DFT results

M-type hexaferrite Fe12BaO19, using the r2SCAN+U-optimized structure by HSE06 -> calculated energy gap 2.7 eV
weissbergite (TlSbS2) in P-1 by HSE06, corrected for spin-orbit coupling -> calculated energy gap 2.1 eV [measured: band gap = 1.54 eV (300 K, indirect, electroabsorption)]
rock-salt PbTe in Fm-3m by AM05 -> calculated energy gap 0.7 eV [measured: band gap = 0.32 eV (direct)]
alpha-PbCsCl3, structure from r2SCAN with the rVV10 vdW correction by HLE17 -> calculated energy gap 3.1 eV
rubidium terbium selenide (RbTbSe2) in R-3m, No. 166, structure from r2SCAN with the rVV10 vdW correction by DD-RSH-CAM (remark: 4f levels left out) -> calculated energy gap 3.3 eV
thallium niobium sulfide (Tl4Nb2S11) in P-1, No. 2, structure from r2SCAN with the rVV10 vdW correction by evGW0 -> calculated energy gap 2.2 eV
rock-salt LiCl in Fm-3m, on the r2SCAN structure by r2SCANh -> calculated energy gap 8.0 eV [measured: band gap = 9.4 eV (rock salt, mostly low-temperature values)]
rock-salt KBr in Fm-3m, on the r2SCAN+rVV10 structure by r2SCAN0 -> calculated energy gap 6.7 eV [measured: band gap = 7.5 eV (rock-salt, approximate)]
nickel tantalum oxide (NiTa2O6) in P42/mnm, No. 136 by rVV10 -> calculated energy gap 1.6 eV
ScSI in Pmmn, No. 59, structure from r2SCAN with the rVV10 vdW correction by B3LYP (remark: it relaxed far from the starting structure) -> calculated energy gap 3.0 eV
CdCl2-type NiI2 in R-3m, No. 166, r2SCAN+U+rVV10 relaxed structure by G₀W₀@r2SCAN (remark: by VASP) -> calculated energy gap 2.2 eV [measured: band gap = 1.4 eV (300 K, photocurrent spectroscopy)]
chalcopyrite ZnGeAs2 in I-42d, No. 122 by LAK -> calculated energy gap 0.6 eV [measured: band gap = 1.16 eV (thermal gap, extrapolated to 0 K, conductivity)]
pyrite-type PtAs2 by HSE06, corrected for spin-orbit coupling -> calculated energy gap 0.7 eV [measured: band gap = 0.5 eV (polycrystal, thermal gap, approximate, sintered sample, resistivity vs temperature)]
Na2Zn3Se4O12 in C2/c, No. 15 by HSE06 -> calculated energy gap 5.3 eV
magnesium boride (MgB4) in Pnma, No. 62 by r2SCAN0 -> calculated energy gap 1.3 eV
AgPdI3O9 in P-1, No. 2, r2SCAN-optimized structure by G₀W₀@r2SCAN, plus r2SCAN's shift by spin-orbit coupling -> calculated energy gap 3.4 eV
calcite-type GaBO3 in R-3c, No. 167 by PBE -> calculated energy gap 3.8 eV
copper phosphide (CuP2) in P21/c, No. 14, r2SCAN-optimized structure by LC-ωPBE -> calculated energy gap 6.0 eV [measured: band gap = 1.55 eV (optical absorption edge at room temperature)]
Cu3SbSe4 in I-42m, No. 121 by PBE0 -> calculated energy gap 0.9 eV [measured: band gap = 0.31 eV]
A15 Cr3Si by optB86b-vdW -> calculated energy gap 0.0 eV [measured: band gap = 0 eV (A15, metallic, no gap)]
Na2MoO4 in Fd-3m by HSEsol -> calculated energy gap 6.2 eV [measured: optical gap = 4.57 eV (absorption edge from [F(R)hv]^2 plot, UV-Vis diffuse reflectance)]
Ce3Pd3Bi4 intermetallic in I-43d, No. 220 by optB86b-vdW -> calculated energy gap 0.2 eV
CuLa3GeSe7 in P63, No. 173 by BLYP -> calculated energy gap 1.1 eV [measured: band gap = 2.0 eV (hexagonal, approximate value)]
samarium oxide (Sm2O3) in C2/m, No. 12, r2SCAN-optimized structure by PBEsol-1/2 (remark: 4f levels left out) -> calculated energy gap 6.0 eV [measured: Sm2O3 (B-form, C2/m): optical gap = 5.04 eV (film, 298 K, UV absorption edge)]
ZnB12O24H10 in P21/c, No. 14 by r2SCAN+D3 -> calculated energy gap 6.5 eV
cesium copper niobium selenide (Cs2CuNbSe4) in Fddd, No. 70, structure from r2SCAN with the rVV10 vdW correction by G₀W₀@HSE06 -> calculated energy gap 3.0 eV
barium bismuth iron sulfide (Ba2BiFeS5) in Pnma, No. 62 by HSE06+D3 -> calculated energy gap 2.1 eV [measured: band gap = 1.28 eV (orthorhombic Pnma, powder, UV-vis-NIR absorption)]
ZrSnS3 in Pnma by HSE06, corrected for spin-orbit coupling -> calculated energy gap 1.7 eV [measured: band gap = 1.16 eV (powder, optical measurement)]
cesium silver bismuth bromide (Cs2AgBiBr6) in Fm-3m, No. 225, structure from r2SCAN with the rVV10 vdW correction by DD-r2SCANH with spin-orbit coupling -> calculated energy gap 2.4 eV [measured: band gap = 2.05 eV (cubic double perovskite, powder, UV-Vis absorption)]
β-NaFeO2-type ZnGeN2, r2SCAN-optimized structure by HSE06 -> calculated energy gap 3.2 eV [measured: band gap = 3.3 eV (approximate value)]
LaCsP4O12 in P21, No. 4 by MS2 -> calculated energy gap 5.9 eV
defect chalcopyrite Ga2HgSe4, structure from r2SCAN with the rVV10 vdW correction by evGW0 -> calculated energy gap 2.2 eV [measured: band gap = 1.95 eV]